{"compound": "Ba2Mn2OSb2", "space_group": "P6_3/mmc", "system": "-1% biaxial strain in the (0001) plane", "method": "MACE-MPA-0 (machine-learned potential)", "volume per atom [Å³/atom]": 28.6, "experiment": "unstrained Ba2Mn2OSb2 (P63/mmc): volume 27.50 Å³/atom (diffraction)"}
{"compound": "Pb2SSe", "space_group": "Fd-3m", "method": "MACE-MPA-0 (machine-learned potential)", "B_0 [GPa]": 46}
{"compound": "O6Pb2TiZr", "space_group": "Pmm2", "system": "+3.38% shear strain between [100] and [001]", "method": "LDA", "energy difference ΔE with respect to the unstrained lattice [meV per atom]": -0.096, "stress in shear [GPa]": 0.941}
{"compound": "CdPbSeTe", "space_group": "R3m", "system": "+2.4% biaxial strain in the (10-10) plane", "method": "PET-OMat-S (machine-learned potential)", "volume per atom [Å³/atom]": 30.6}
{"compound": "HfTiCN", "space_group": "R3m", "system": "on the lattice of HfZrCN", "method": "LDA", "mean density of states in a window of roughly ±0.2 eV centred on E_F [states/eV per atom]": 0.354, "Fermi-surface average of v_F [10⁵ m/s]": 5.740}
{"compound": "GaIn2O6Y", "space_group": "R3", "system": "+2% uniaxial strain along [1-100]", "method": "PBE", "remark": "doubtful", "hole effective mass (harmonic mean over directions) [m_0]": 1.828}
{"compound": "HfTa3C4", "space_group": "Pm-3m", "system": "+3% biaxial strain in the (111) plane", "method": "r2SCAN", "lowest zone-center optical phonon frequency (negative if imaginary) [cm-1]": 125.2}
{"compound": "BaCoOS", "space_group": "Cmcm", "system": "+1% biaxial strain in the (100) plane", "method": "WC", "mean density of states in a window of roughly ±0.2 eV centred on E_F [states/eV per atom]": 0.559, "spin polarization ratio near the Fermi energy [%]": -86.67, "maximum atom-resolved spin moment [μ_B]": 2.381, "experiment": "unstrained BaCoOS (orthorhombic, BaZnSO type, Cmcm): ordered moment 3.017 μB (single crystal, for Co, 100 K, neutron Laue diffraction refinement)"}
{"compound": "MgO2Zn", "space_group": "P3m1", "system": "+1% biaxial strain in the (10-10) plane", "method": "GLLB-SC", "remark": "doubtful", "hole effective mass (harmonic mean over directions) [m_0]": 0.975}
{"compound": "TaW3Si8", "space_group": "Cmmm", "method": "WC", "remark": "doubtful: the k-mesh, or the interpolation on it, may be too coarse", "mean density of states in a window of roughly ±0.4 eV centred on E_F [states/eV per atom]": 0.234}
{"compound": "O4SiW", "space_group": "Cmmm", "method": "LDA", "E_f [eV per atom]": -2.67}
{"compound": "N2SiZn", "space_group": "P-6m2", "method": "vdW-DF", "lowest zone-center optical phonon frequency (negative if imaginary) [cm-1]": -257.8}
{"compound": "Al3PAsSb", "space_group": "Imm2", "method": "PBEsol", "remark": "without LO-TO splitting", "highest Γ-point phonon frequency [cm-1]": 400}
{"compound": "AlN", "space_group": "Pa-3", "method": "LDA", "calculated band-gap energy [eV]": 2.42, "experiment": "AlN (adamantine, P63mc): band gap 6.2 eV (300 K)"}
{"compound": "CdHgSe3Zn", "space_group": "Imm2", "method": "Stillinger-Weber (force field)", "shear modulus (VRH average) [GPa]": 25.10, "modulus of elasticity (Hill average) [GPa]": 65.61}
{"compound": "AlAsGaN", "space_group": "P3m1", "system": "on the lattice of GaAlNP", "method": "PBE", "mean density of states in a window of roughly ±0.2 eV centred on E_F [states/eV per atom]": 0.131}
{"compound": "Co5Fe8Ni3", "space_group": "P2/m", "system": "+0.8% biaxial strain in the (001) plane", "method": "PBE", "length of lattice vector a [Å]": 6.177, "length of lattice vector b [Å]": 3.094, "c-axis length [Å]": 9.773, "density [g cm⁻³]": 8.232, "⟨d_NN⟩ [Å]": 2.462, "shortest Co nearest-neighbour distance [Å]": 2.460}
{"compound": "AgBiISb", "space_group": "R3m", "method": "LDA", "B_0 [GPa]": 41}
{"compound": "α-Zr", "method": "MEAM (force field)", "volume per atom [Å³/atom]": 23.2, "experiment": "volume 23.28 Å³/atom (diffraction)"}
{"compound": "Ba2O6PbZr", "space_group": "P4/mmm", "method": "PBEsol", "E_f [eV per atom]": -2.57}
{"compound": "MgSnN2", "space_group": "P3m1", "system": "-3% biaxial strain in the (0001) plane", "method": "HSE03", "calculated band-gap energy [eV]": 0.64, "experiment": "unstrained MgSnN2 (alloy, Fm-3m): band gap 2.3 eV"}
{"compound": "LiAsSe2", "space_group": "C2/m", "system": "started as P-1", "method": "PBE", "remark": "doubtful: it includes the strain energy of another functional's geometry", "relative total energy (C2/m phase taken as zero) [meV per atom]": -0.05}
{"compound": "diamond cubic Sn", "method": "PBEsol", "density [g cm⁻³]": 5.683, "⟨d_NN⟩ [Å]": 2.824, "length of lattice vector a [Å]": 6.522, "mean bond length between the Sn site and its 4 nearest neighbours [Å]": 2.824, "experiment": "density 5.765 g/cm³ (diamond, 293 K), a = 6.48 Å (α, gray (diamond structure), 298 K)"}
{"compound": "C3Cr2Nb2Si", "space_group": "P3m1", "system": "+1% biaxial strain in the (0001) plane", "method": "r2SCAN", "net spin moment [μ_B/atom]": 0.48}
{"compound": "O2Ti", "space_group": "R-3m", "method": "PBE", "conduction-band effective mass [m_0]": 0.96, "experiment": "O2Ti (anatase, I41/amd): electron mass 1 m_e (smallest effective mass, slightly oxygen-deficient)"}
{"compound": "Mn2AlB2 MAB phase", "space_group": "Cmmm", "method": "SevenNet-l3i5 (machine-learned potential)", "volume per atom [Å³/atom]": 9.1, "experiment": "volume 9.35 Å³/atom (diffraction)"}
{"compound": "Se2Sn", "space_group": "P6_3/mmc", "method": "MACE-MPA-0 (machine-learned potential)", "remark": "doubtful: it includes the strain energy of another functional's geometry", "total energy relative to the octahedrally coordinated 1T polytype [meV per atom]": 223.9}
{"compound": "Co10Ni12AlC6", "space_group": "Fm-3m", "method": "PBE", "volume per atom [Å³/atom]": 9.5}
{"compound": "Cd2F6Hg", "space_group": "P-3m1", "system": "+1.5% biaxial strain in the (0001) plane", "method": "PBEsol", "volume per atom [Å³/atom]": 13.5}
{"compound": "alpha-GeS", "system": "+3.6% biaxial strain in the (100) plane", "method": "rev-vdW-DF2", "longest S bond length in the first coordination shell [Å]": 2.499, "relative change in the (100) interplanar spacing [%]": -1.805}
{"compound": "ZnSe", "space_group": "Fm-3m", "method": "rev-vdW-DF2", "mean density of states in a window of roughly ±0.2 eV centred on E_F [states/eV per atom]": 0.377, "Fermi-surface average of v_F [10⁵ m/s]": 4.839}
{"compound": "O4SiTe", "space_group": "Cmmm", "method": "SevenNet-l3i5 (machine-learned potential)", "volume per atom [Å³/atom]": 11.0}